First-principles data

* Ag3Ti4 (space group I4/mmm, no. 139), point defect Hf_Ti (site 1 of 2), on 1 of 20 sublattice sites: DFT (r2SCAN) electronic DOS in a window of about ±0.4 eV centered on the Fermi energy 0.597 states/eV per atom
* Sr4Zn (space group I4/mmm): WC electronic DOS in a window of about ±0.4 eV centered on the Fermi energy 0.881 states/eV per atom
* perovskite CrInO3: hybrid DFT (HSE06) (remark: not the ground state) unit cell dimension a 5.351 Å, lattice parameter b 7.569 Å, c lattice constant 5.155 Å, crystallographic density Dx 6.834 g/cm³, mean nearest-neighbour distance 2.013 Å, shortest interatomic distance 1.968 Å; vs measured: a = 5.354, b = 7.548, c = 5.16 Å (1.5 K, neutron powder diffraction, on the paper's own axes)
* PbGeP2O8 (space group C2/c, no. 15), point defect Pb_P×, 48-atom simulation cell: DFT (r2SCAN) total magnetization of the cell 1 Bohr magnetons, largest on-site spin moment 0.405 Bohr magnetons
* RhSrBaO3 (space group C2/m, no. 12), (100) surface plane, 13.0 Å slab: r2SCAN+D3(BJ) electron work function 2.18 eV
* In2Pd9La (space group P4/mmm, no. 123), point defect Mg_In, on 1 of 4 sublattice sites: r2SCAN+D3(BJ)+SOC electronic DOS in a window of about ±0.4 eV centered on the Fermi energy 0.626 states/eV per atom
* ordered PtGe0.5Sn0.5 (space group Pmmn, no. 59), (100) surface plane, 11.9 Å slab: optB88-vdW specific surface energy 1.05 J m-2
* Hg2Sb12Se7Te14 (space group R3, no. 146), widely separated impurity pair: HSE06+D3(BJ) calculated maximum bandgap in the neighbourhood of the Fermi energy 0.555 eV
* InAlB2Sb3As (space group Cm, no. 8): v2-sregTM electronic DOS in a window of about ±0.4 eV centered on the Fermi energy 0.143 states/eV per atom
* SnNi2Zr (space group P63/mmc, no. 194), (10-10) surface plane, 7.3 Å slab: hybrid DFT (HSE06) calculated electronic band gap 0.00 eV; vs measured: bulk SnNi2Zr (Heusler, Fm-3m): band gap 0 eV (a metal, no gap)
* Ba2ZnAl (space group R3m): r2SCAN+SOC volume 41.2 A^3/atom
* PbNiTh (space group F-43m, no. 216), (110) surface plane, 13.9 Å slab: DFT-PBEsol electron work function 3.51 eV
* Ir4Co (space group R-3m): DFT (r2SCAN) calculated electronic band gap 0.00 eV
* Mn13Si3 (space group Pm-3m), neutral Si-on-Mn antisite (site 2 of 4), 32-atom cell, Si-rich: PET-OMat-S (machine-learned potential) formation energy E_f -2.10 eV
* Ca2CuO3 (dicalcium cuprate) (space group Immm, no. 71), point defect Bi_Ca, on 1 of 10 sublattice sites: HSEsol electronic DOS in a window of about ±0.4 eV centered on the Fermi energy 0.131 states/eV per atom
* CoFeTaTi (space group F-43m, no. 216), (110) surface plane, 4.2 Å slab: r2SCAN+rVV10 (remark: doubtful) specific surface energy 2.71 J m-2